compound & space group & system & method & remark & result & observed \\
\hline
rhombohedral scandium indium oxide (ScIn$_{3}$O$_{6}$) & #146 & -0.8% biaxial strain in the (0001) plane & PBE & - & electron effective mass m* 0.27 m₀ & - \\
orthorhombic magnesium copper oxide (MgCu$_{2}$O$_{3}$) & #36 & - & AM05 & doubtful & formation energy per atom -1.1 eV/atom & - \\
Rb2PbSnIBr5 & Pmmm & - & PBE & doubtful: it includes the strain energy of another functional's geometry & formation energy per atom -1.2 eV/atom & - \\
triclinic Hf$_{2}$S$_{7}$SeSn$_{2}$ & #1 & +0.5% biaxial strain in the (001) plane & PET-MAD-S 1.6 (machine-learned potential) & - & strain energy 0.455 meV atom⁻¹; direction-averaged in-plane stress σ$_{ip}$ (positive for tension) 0.726 GPa & - \\
orthorhombic CCr$_{3}$N$_{4}$Ta$_{2}$ & #38 & - & PET-OMat-S (machine-learned potential) & - & modulus of rigidity (Hill average) 197.9 GPa; Young's modulus E in the Hill approximation 485.8 GPa; Poisson's ratio ν$_{H}$ in the Hill approximation 0.227; aggregate compressional wave velocity V$_{P}$ 7.336 km s⁻¹; isotropic aggregate V$_{S}$ 4.358 km s⁻¹; θ$_{D}$^el 682.3 K & - \\
Mg2SnSe6Te & - & sheet & PW91 & doubtful & ionization energy 5.8 eV & - \\
chalcopyrite BeSnAs2 & I-42d & -0.5% uniaxial strain along [110] & PBEsol & - & mean transverse strain ε$_{trans}$ 0.108 % & - \\
monoclinic C$_{8}$Si$_{7}$Sn & #6 & +4.5% shear strain between [010] and [001] & PBE & - & harmonic mean of the directional hole effective masses 0.669 m₀; strain energy 9.612 meV atom⁻¹; σ$_{shear}$ 6.116 GPa & - \\
Mg3S2Te & P3m1 & - & PBE & - & cell volume per atom 27 A^3/atom & - \\
monoclinic manganese thiophosphate & #12 & -3% uniaxial strain along [100] & rev-vdW-DF2 & - & unit-cell edge length a 5.814 Å; unit-cell parameter b 10.51 Å; c-axis length 6.680 Å; ρ 3.088 g/cm^3; mean nearest-neighbour distance 2.138 Å; shortest center-to-vertex distance in the P coordination polyhedron 2.029 Å & MnPS3 (C2/m): a = 6.077, b = 10.524, c = 6.796 Å (on the paper's own axes) \\
BaSrHfPbO6 & Pmm2 & - & PBE & - & formation energy per atom -2.5 eV/atom & - \\
tetragonal tungsten molybdenum oxide (WMoO$_{6}$) & #123 & at 10 GPa & PBEsol & - & unit-cell edge length a 3.751 Å; c-axis length 7.500 Å; ρ 5.914 g/cm^3; mean nearest-neighbour distance 1.873 Å; shortest center-to-vertex distance in the O coordination polyhedron 1.869 Å; maximum first-shell O–neighbour separation r$_{max}$ 1.881 Å & - \\
tetragonal GeNi$_{6}$Si & #123 & - & PBEsol & - & unit-cell edge length a 3.494 Å; c-axis length 6.989 Å; ρ 8.815 g/cm^3; mean nearest-neighbour distance 2.447 Å; shortest center-to-vertex distance in the Si coordination polyhedron 2.440 Å; maximum first-shell Si–neighbour separation r$_{max}$ 2.471 Å & - \\
AlNi & C2/m & on the lattice of AlCu & PBE & - & mean nearest-neighbour distance 2.510 Å; ⟨d$_{NN}$⟩ (Ni site, 12-fold coordination) 2.716 Å & - \\
tetragonal lead titanium tin oxide (Pb$_{2}$TiSnO$_{6}$) & #87 & - & SCAN & - & electron effective mass m* 0.33 m₀ & - \\
monoclinic magnesium zinc oxide (MgZnO$_{2}$) & #12 & - & r2SCAN+D3(BJ)-ATM & - & cell volume per atom 9 A^3/atom & - \\